Crystal, Symmetry, Case, experiment, Theory, Workfunction [eV]
monoclinic InAl6, C2/m, "(1 0 0) face, 4.7 Å film", -, DFT (PBEsol), 4.1
graphite (C), P63/mmc, "sheet, 1 layer", "C (graphene, P63/mmc): work function = 4.34 eV (monolayer, film)", DFT (PBE), 4.3
cubic Sc3In, -, "(1 1 1) face, 5.2 Å film", -, DFT (PBEsol), 3.8
orthorhombic Fe2CoAg, Pmmm, "(1 1 0) face, 6.4 Å film", -, DFT (PBE), 4.7
tantalum nitride, -, "thin (10-10)-oriented layer, about 8 Å thick, with Mo for the outermost Ta", -, DFT (PBEsol), 4.4
rock-salt yttrium monosulfide, -, "(0 0 1) face, 13.8 Å film", -, DFT (PBE), 2.5
LiAgCo2O4, C2/m, "(010) surface, 4.3 Å film", -, DFT (PBEsol), 4.4
orthorhombic WRuO4, Cmmm, "(0 1 0) face, 13.7 Å film", -, DFT (PBEsol), 5.3